First-principles data

Li4BaSb2 (C2/m) by PET-OMAD-S+D3(BJ) (machine-learned potential) → volume 22 Å³/atom
MgCu6Al (Amm2) by PBEsol → volume 12 Å³/atom
HfZrSn2S8 (C2/m), neutral native hafnium interstitial, 24-atom supercell, referenced to the pure elements by PBEsol (remark: doubtful: a label or description may not fit the structure that was computed) → defect formation energy -3.9 eV
LaZn2GaGe (010) surface (Imm2), t_film = 6.4 Å by SevenNet-l3i5 (machine-learned potential) → surface energy 0.6 J/m2
Ca3Ir2B (C2/c), neutral calcium-on-iridium antisite defect, 24-atom supercell, referenced to the pure elements by r2SCAN → defect formation energy 3.1 eV
MgLaCoAl2 (P4/mmm), neutral Al-on-La antisite, 30-atom cell, from the pure elements by LDA (remark: doubtful: it includes the strain energy of another functional's geometry) → defect formation energy 2.7 eV
Ta2MoCN2 (Pm) by HSE12s → density of states within about 0.4 eV of the Fermi level 0.150 states/eV per atom
VSnS2Se2 (Pm) by r²SCAN+D3(BJ) → density of states within about 0.4 eV of the Fermi level 0.401 states/eV per atom, spin polarisation near the Fermi level 64.71 %, largest spin moment on one atom 1.306 μB
cubic Cs2HfBr6 (111) surface, t_film = 18.7 Å by r²SCAN+rVV10+SOC → electron affinity 2.9 eV
rock-salt ScS, substitutional nickel on the scandium site, 1 out of 16 by PBEsol → density of states within about 0.4 eV of the Fermi level 0.483 states/eV per atom
h-BN (P63/mmc), sheet, 3 layers by HSE06 → computed band gap 5.7 eV; vs measured: BN (hexagonal, trilayer, P63/mmc): band gap 6.2 eV (few layers, doped, 3 layers, 4.7 K, scanning tunnelling spectroscopy)
V3W (Fm-3m), neutral vanadium vacancy (next to 8 V), 32-atom supercell by WC → density of states within about 0.4 eV of the Fermi level 1.356 states/eV per atom
Hf3ZrN4O2 (Amm2) by PBEsol (remark: doubtful: it relaxed to a cell whose proportions differ from the given one's by over 8%) → energy of formation -2.3 eV/atom
Ca2AgO6I (R3), substitutional platinum on the silver site, 1 out of 4 by PBEsol → net spin moment of the cell 1 μB, largest spin moment on one atom 0.577 μB
Cu4ZnCdSi2S4Se4 (P1) by PET-MAD-S 1.6+D3(BJ) (machine-learned potential) → shear modulus (Hill average) 27.84 GPa, Young's modulus (Hill average) 74.35 GPa, highest zone-centre vibration of the computed cell 491.6 cm⁻¹, energy of mixing from Cu2ZnSiS2Se2 and Cu2CdSiS2Se2 in the C2 structure 5.568 meV/atom, Poisson's ratio (Hill average) 0.335, longitudinal speed of sound in a polycrystal 4.782 km/s
ZrSe2 (P63/mmc), I substituting for Se (site 2 of 2), 1 in 24 by r²SCAN+D3(BJ) → computed widest gap near the Fermi level 0.285 eV, computed gap between filled and empty levels 0.000 eV; vs measured: undoped ZrSe2 (1T, P-3m1): band gap 1.1 eV
Hf2TiMo3N6 (P1), neutral molybdenum vacancy (site 3 of 3), 36-atom supercell, referenced to the pure elements by HSE06 (remark: doubtful: it includes the strain energy of another functional's geometry) → defect formation energy 1.0 eV
Hf2SeTe3 (Pm), freestanding sheet, 1-layer slab by LDA (remark: doubtful) → work function 5.1 eV
TiTaSn (001) surface (I4/mmm), t_film = 7.3 Å by r2SCAN → work function 4.1 eV
MoIr, slab cut parallel to the (110) plane, ~10 Å thick ({100} of the parent cubic lattice), outermost Ir replaced by Co by vdW-DF → work function 3.9 eV
Sn3Si3N8 (Pm) by MS2 → volume 13 Å³/atom
Mg4Sc5Al (P4/mmm), substitutional cadmium on the magnesium site (14-fold site), 1 out of 16 by MACE-MPA-0 (machine-learned potential) → substitution energy -0.5 eV
calcite CaCO3 (R-3c), P substituting for O, 1 in 24 by PBEsol → net spin moment of the cell 1 μB, largest spin moment on one atom 0.222 μB
In5N3As2 (11-20) surface (R-3m), t_film = 6.9 Å by PBEsol → density of states within about 0.2 eV of the Fermi level 0.255 states/eV per atom